LDA gives InSbSe3 in Cmc21 (-1.5% uniaxial strain along [100]) a volume of 25.5 Å³ per atom.
HSE06 gives tetragonal KNbO₃ (uniaxial [001] strain of -4.5%) a volume of 12.6 Å³ per atom. In the lab, unstrained KNbO3 (P4mm) shows a volume of 12.98 Å³/atom (diffraction).
SevenNet-l3i5 (machine-learned potential) gives MnSnAl in P4₂/mmc, tetragonal a volume of 18.4 Å³ per atom.
r²SCAN+D3(BJ)-ATM gives Na₂TlTaSe₄ in I4̄2m, tetragonal a volume of 27.2 Å³ per atom.